DFT (r2SCAN) predicts that a (0001)-oriented surface of lanthanum copper antimonide LaCuSb (space group P6_3/mmc, No. 194) has a WF of 2.0 eV.
hybrid DFT (HSE06) gives the yttrium hafnium oxide Y2HfO5 (space group C2/c, No. 15) a calculated minimum vertical gap between the valence and conduction bands of 6.41 eV, a ρ_calc of 6.43 g cm⁻³ and an energy relative to competing phases of 61 meV per atom.
DFT (r2SCAN) gives Gd4NiSi3O13 (space group P6_3, No. 173) a calculated band gap Eg of 2.9 eV.
DFT (r2SCAN) predicts that a (0001)-oriented surface of lead thorium zirconium nitride Pb3Th2Zr4N4 (space group P6_3/mmc, No. 194) has a WF of 4.9 eV.
r2SCAN+rVV10 gives the magnesium cadmium beryllium telluride Mg17Cd5Be2Te23 (space group Amm2, No. 38) a net spin moment of 0.0 μB/atom.
r2SCANh predicts that the lithium hafnium titanium nitride Li12Hf5TiN12 (space group P1, No. 1) has a mean atomic volume of 10 Å³/atom.
DFT (r2SCAN) gives Ti3W2NiCu3 intermetallic (space group I4mm, No. 107) a degree of current spin polarization (negative when minority-spin dominated) of 0.00 %, a lowest plasma frequency ωp along any direction of 1.97 eV, a maximum directional plasma frequency ωp,max of 4.24 eV, a resistivity–MFP product of 14.7 10⁻¹⁶ Ω m², a ρ × λ (best axis) of 11.0 10⁻¹⁶ Ω m² and a resistivity–mean free path product along the least favorable axis of 45.3 10⁻¹⁶ Ω m².
DFT (r2SCAN) predicts that the scandium titanium nitride ScTi3N4 (space group Cmmm, No. 65) has a shear modulus μ of 194 GPa and a Young's modulus of 471 GPa.
DFT (r2SCAN) gives the TaNbBC(111) surface (space group Cmcm, No. 63) (remark: on (111), with the saddle 0.63 eV below the gas) a r2SCAN E_act for surface dissociation of H2O (gas-phase initial state) of 0.00 eV.
DFT (r2SCAN) gives orthorhombic bismuth sulphide an area-normalized exfoliation energy of 17.2 meV/Å^2.
DFT (r2SCAN) predicts that the zirconium nickel tin antimonide Zr15Ni16Sn16Sb (space group I-43m, No. 217) (remark: the magnetic order is undecided) has a largest local moment of 0.11 μB, a magnetization of 0.01 T and an absolute spin polarisation at the Fermi level of 0.00 %.
DFT (r2SCAN) predicts that TaWC (space group P4/nmm) (remark: with spin-orbit coupling) has an energy relative to competing phases of 54 meV per atom.
HSEsol gives PbCu16Cd8Si7Te32 (space group P-42m, No. 111) a ρ_calc of 6.02 g cm⁻³ and an energy relative to competing phases of 10 meV per atom.
r2SCAN+rVV10 predicts that CuGe6Te7 (space group P-1, No. 2) has an area-normalized exfoliation energy of 35.0 meV/Å^2 and an exfoliation energy without dispersion correction of 21.6 meV/Å^2.
r2SCAN+rVV10 gives the (111) surface of LiPdIn2 (space group Fm-3m) a surface energy γ of 0.9 J/m2.
DFT (r2SCAN) predicts that Na2La2Mn2AlO10 (space group I4/mmm, No. 139) has a ρ_calc of 5.39 g cm⁻³, a cohesive energy Ec of 5.51 eV per atom and a total DOS at the Fermi energy of 0.315 per eV per atom.
DFT (r2SCAN) gives Fe5B2As (space group I4/mcm, No. 140) a mean atomic volume of 10 Å³/atom.
DFT (r2SCAN) predicts that Ag6Re2O8TeSe (space group P2_1, No. 4) has a mean atomic volume of 20 Å³/atom.
DFT (r2SCAN) predicts that a (01-11)-oriented surface of AgAu2Al6 intermetallic (space group P-3m1, No. 164) has a WF of 4.2 eV.
DFT (r2SCAN) gives D024 TiPd3 (space group P63/mmc) a bulk modulus B0 of 198 GPa.
DFT (r2SCAN) gives Ti3BN (space group P2_1/m, No. 11) a ΔHf of -1.2 eV per atom.
r2SCAN+rVV10 predicts that a (110)-oriented surface of tantalum rhenium phosphide Ta2ReP (space group I-42m, No. 121) has a surface energy γ of 1.5 J/m2.
an estimate of Ce³⁺'s light (PBEsol ΔSCF and a learned potential's force constants, scaled to measurement) gives the strontium tantalum oxide Sr3Ta2O8 (space group C2/c, No. 15) an estimated Ce³⁺ 5d→4f emission energy of 2.77 eV.
DFT (r2SCAN) predicts that Nb2SiTe4 (space group P2_1/c, No. 14) has a bulk modulus B0 of 28 GPa.
HSEsol gives SrIn2Se2S2 (space group Cccm, No. 66) a calculated band gap Eg of 2.9 eV.
r2SCAN+rVV10 gives ilmenite-type magnesium metastannate (space group R-3, No. 148) a mean atomic volume of 11 Å³/atom.
DFT (r2SCAN) gives the (210) surface of Cd4Te3Se (space group Pmn21) a surface energy γ of 0.2 J/m2.
r2SCAN+rVV10 gives CaCdIn4Se4S4 (space group F-43m, No. 216) a mean atomic volume of 26 Å³/atom.
DFT (r2SCAN) predicts that ZrFe4P2 (space group P42/mnm) has a largest local moment of 2.46 μB, a magnetization of 1.22 T, an absolute spin polarisation at the Fermi level of 44 % and an energy of the lowest non-ferromagnetic order relative to the ferromagnetic state of 36 meV per magnetic atom.
DFT (r2SCAN) predicts that Sr16Bi7PdPtSc7O48 (space group P1) has a shear modulus μ of 76 GPa and a Young's modulus of 194 GPa.
DFT (r2SCAN) predicts that the zirconium nickel antimonide Zr3Ni3Sb4 (space group I-43d, No. 220) has a ρ_calc of 8.27 g cm⁻³, an energy relative to competing phases of 17 meV per atom and a cohesive energy Ec of 4.82 eV per atom.
r2SCAN+D4 predicts that LiGeSeS (space group P2_1, No. 4) has a mean atomic volume of 23 Å³/atom.